Simulation summary

Formula, Symmetry, System, Theory, Remark, Result, experiment
Ta₅NbC₆, Pmmm, -0.75% biaxial strain in the (001) plane, PBEsol, -, lattice parameter along the a axis 3.116 angstrom; lattice parameter b 4.410 angstrom; c-axis lattice parameter 9.462 angstrom; density ρ 13.66 g/cm^3; average nearest-neighbor distance 2.205 angstrom; smallest first-neighbour distance of tantalum 2.205 angstrom, -
RuNi₂Ge, Fm3̄m, -, PBE, -, formation energy 0.09 eV per atom, -
TiSi₂O₆, C222, -, PBEsol+U, -, theoretical lowest direct band-gap energy E_dir 4.362 eV, -
YSc₂AlN₄, I4̄m2, +0.75% biaxial strain in the (001) plane, PBEsol, doubtful: the gap is so narrow that the bands may be inverted, average electron effective mass 0.21 m0, -
K₆Si₂O₇, P2₁/c, "+2.4% uniaxial strain along [010], other dimensions held", r2SCAN, -, average electron effective mass 0.48 m0, -
Ge₉Si₂C₅, Pm, at 4 GPa, GFN1-xTB (tight binding), -, DOS near EF (about ±0.4 eV) 0.219 states/eV per atom, -
ScNbO₄ (scandium orthoniobate), P4̄m2, on the lattice of YNbO4, LDA, -, theoretical bandgap 1.84 eV, "unstrained ScNbO4 (monoclinic wolframite-type, P2/c): band gap = 4.8 eV (powder, UV-vis diffuse reflectance)"
GeS (germanium(II) sulfide), -, "atomically thin sheet, +1.6% uniaxial strain in its plane, at right angles to a shortest lattice vector", HSE06@PBE, -, E_vac − E_VBM 4.89 eV, -